First-principles data

Q: What does r2SCAN+D3(BJ) give for a P-on-N substitution (next to 4 Sc and 2 Y) in AlSc5Y2N8 [C2/m, #12] (1 out of 16)?
A: The calculated width of the largest electronic gap close to EF is 0.370 eV and the calculated highest occupied to lowest unoccupied eigenvalue gap is 0.370 eV.

Q: What does DFT (r2SCAN) give for a neutral missing Na atom in CrNaSi2O6 [C2/c, #15] (supercell size: 40 atoms)?
A: The calculated width of the largest electronic gap close to EF is 2.537 eV and the calculated highest occupied to lowest unoccupied eigenvalue gap is 0.000 eV.

Task: estimate the HSE06+D3(BJ) result for Mo4S4Se3Te [Cm, #8].
Answer: calculated width of the largest electronic gap close to EF 0.956 eV and calculated highest occupied to lowest unoccupied eigenvalue gap 0.956 eV

Task: estimate the hybrid DFT (HSE06) result for Rb2TeCl2Br4 [I4/m, #87].
Answer: calculated width of the largest electronic gap close to EF 2.816 eV and calculated highest occupied to lowest unoccupied eigenvalue gap 2.816 eV

Task: estimate the optB86b-vdW result for Sb substituting for Ge in SnGe2SiO8 [P2/m] (1 in 8).
Answer: calculated width of the largest electronic gap close to EF 1.563 eV and calculated highest occupied to lowest unoccupied eigenvalue gap 0.000 eV

Q: What does sX-LDA give for a neutral missing Sb atom in ZnK2Cs2Sb2 [R-3m, #166] (supercell size: 28 atoms)?
A: The calculated width of the largest electronic gap close to EF is 0.698 eV, the net spin magnetisation per cell is 1 μ_B and the highest spin magnetic moment among all atomic sites is 0.112 μ_B.

Q: What does hybrid DFT (HSE06) give for stannic sulfide [R-3m, #166]?
A: The calculated width of the largest electronic gap close to EF is 2.284 eV and the calculated highest occupied to lowest unoccupied eigenvalue gap is 2.284 eV.
In the lab, SnS2 (P-3m1) shows a band gap of 2.34 eV (indirect absorption edge at 5-300 K).

Q: What does hybrid DFT (HSE06) give for a Cd-on-Al substitution (site 6 of 7) in Al7InP2As6 [Pm, #6] (1 out of 14) (remark: doubtful: a missing or small moment may come from starting with too little spin, or none)?
A: The calculated width of the largest electronic gap close to EF is 1.718 eV, the net spin magnetisation per cell is 0.000 μ_B and the highest spin magnetic moment among all atomic sites is 0.000 μ_B.

Task: estimate the hybrid DFT (HSE06) result for a neutral In vacancy in Sc2InN3 [P2/m] (24-atom cell) (remark: doubtful: the moment doesn't fit the electron count, so bands are partly filled on this k-mesh).
Answer: calculated width of the largest electronic gap close to EF 0.592 eV, calculated highest occupied to lowest unoccupied eigenvalue gap 0.000 eV, net spin magnetisation per cell 1.999 μ_B and highest spin magnetic moment among all atomic sites 0.426 μ_B

Task: estimate the DD-r2SCANH result for a Cr-on-Mg substitution in zincblende magnesium selenide [F-43m, #216] (1 out of 27) (remark: doubtful).
Answer: calculated width of the largest electronic gap close to EF 2.970 eV and calculated highest occupied to lowest unoccupied eigenvalue gap 2.970 eV
Measurements on undoped MgSe (zinc blende, F-43m) find a band gap of 4.05 eV (300 K).

Q: What does SOGGA give for a Mo-on-Ni substitution in hexagonal perovskite barium nickel trioxide (1 out of 6)?
A: The calculated width of the largest electronic gap close to EF is 0.569 eV and the calculated highest occupied to lowest unoccupied eigenvalue gap is 0.569 eV.

Task: estimate the hybrid DFT (HSE06) result for SnCdAsSb [I212121, #24].
Answer: calculated width of the largest electronic gap close to EF 0.202 eV and calculated highest occupied to lowest unoccupied eigenvalue gap 0.202 eV

Q: What does r2SCAN+D4 give for a neutral P vacancy in CsRbAuP [P21/m] (32-atom cell) (remark: doubtful: the moment doesn't fit the electron count, so bands are partly filled on this k-mesh)?
A: The calculated width of the largest electronic gap close to EF is 0.761 eV and the calculated highest occupied to lowest unoccupied eigenvalue gap is 0.000 eV.

Q: What does hybrid DFT (HSE06) give for C40 chromium disilicide?
A: The calculated width of the largest electronic gap close to EF is 1.411 eV and the calculated highest occupied to lowest unoccupied eigenvalue gap is 1.411 eV.
Measurements on CrSi2 (P6222) find a band gap of 0.35 eV (C40 hexagonal, indirect).

Q: What does PBEsol+SOC give for Ag2Al2Se3Te [C2]?
A: The calculated width of the largest electronic gap close to EF is 0.992 eV and the calculated highest occupied to lowest unoccupied eigenvalue gap is 0.992 eV.

Q: What does hybrid DFT (HSE06) give for Ag2BaSiSTe3 [P1, #1]?
A: The calculated width of the largest electronic gap close to EF is 1.164 eV and the calculated highest occupied to lowest unoccupied eigenvalue gap is 1.164 eV.